Simulation summary

compound, space group, case, theory, mean atomic volume [Å³ per atom], expt.
Pd5Ge, R32, -, PET-OMat-S (machine-learned potential), 15.2, -
Sr2ScBiO6, I4/m, -, MACE-MPA-0 (machine-learned potential), 14.3, -
Sc5RuAl4, P4/mmm, -, DFT (r2SCAN), 18.6, -
HfTiSe4, P2/m, -, vdW-DF2, 26.5, -
CoCu3, R-3m, -, DFT (PBEsol), 11.1, -
Al3BN2P2, P3m1, -, AM05, 13.1, -
MgGa2HfO6, R3, -, r2SCAN+D3(BJ), 10.4, -
Ga5N4P, Imm2, -, GFN1-xTB (tight binding), 14.7, -
Zn2SSe, P3m1, +0.5% biaxial strain in the (0001) plane, PET-OMAD-S (machine-learned potential), 20.9, -
WPt3, I4/mmm, -, EAM (force field), 15.9, -
V3Ta5, P4/mmm, -, DFT (PBEsol), 15.9, -
Co2As2O7, C2/m, at 15 GPa, DFT (PBEsol), 10.5, "Co2As2O7 (P-1) at ambient pressure: volume = 11.81 Å³/atom (295 K, diffraction)"
Rb2TlRhF6, Fm-3m, -, PET-OMat-S+D3(BJ) (machine-learned potential), 19.1, -
TaNi6Cd, P4/mmm, -, hybrid DFT (HSE06), 12.2, -
Sr2Cd2SiGe, P4mm, -, DFT-LDA, 24.1, -
CuAlSe2, P42/m, -, PET-OMAD-S (machine-learned potential), 24.6, CuAlSe2 (I-42d): volume = 21.54 Å³/atom (diffraction)
La2Bi, I4/mmm, -, DFT (PBEsol), 32.7, -
Y2GeO5, Cmc21, -, DFT (PBEsol), 13.2, "Y2GeO5 (C2/c): volume = 14.09 Å³/atom (300 K, diffraction)"
Cs4Br3I, Cmmm, -, DFT (r2SCAN), 51.5, -
BaAs3, C2/m, -0.8% biaxial strain in the (001) plane, PET-OMAD-S (machine-learned potential), 26.6, -
Lu2NiZn, Fm-3m, -, SOGGA, 18.5, -
scheelite LuNbO4, -, +0.5% biaxial strain in the (001) plane, PET-MAD-S 1.6 (machine-learned potential), 11.9, -
8H-ZnS, P63mc, -0.8% biaxial strain in the (11-20) plane, DFT (PBEsol), 19.0, "unstrained ZnS (8-layer polytype, P63mc): volume = 19.71 Å³/atom (diffraction)"
Pd4AgAu3, R-3m, -, EAM (force field), 15.8, -
GaAsS4, I-4, -, DFT (r2SCAN), 24.2, -
Heusler FeCo2In, Fm-3m, -, PET-OMat-S (machine-learned potential), 13.3, volume = 11.67 Å³/atom (diffraction)
SnO2, Pbca, -, DFT (r2SCAN), 12.6, SnO2 (P42/mnm): volume = 11.92 Å³/atom (diffraction)
BeZnGe2As4, I-4, -, SevenNet-l3i5+D3(BJ) (machine-learned potential), 21.0, -
Ti3Cu4, I4/mmm, -0.5% uniaxial strain along [001], DFT (PBEsol), 13.4, unstrained Ti3Cu4 (I4/mmm): volume = 13.86 Å³/atom (diffraction)
ZrSi2, Cmcm, -2% biaxial strain in the (001) plane, PET-OMat-S (machine-learned potential), 16.4, unstrained ZrSi2 (Cmcm): volume = 16.79 Å³/atom (diffraction)
PbSn, R-3m, -1% uniaxial strain along [1-100], DFT (PBEsol), 38.0, -
Li3NbS4, P-43m, -, vdW-DF, 28.0, -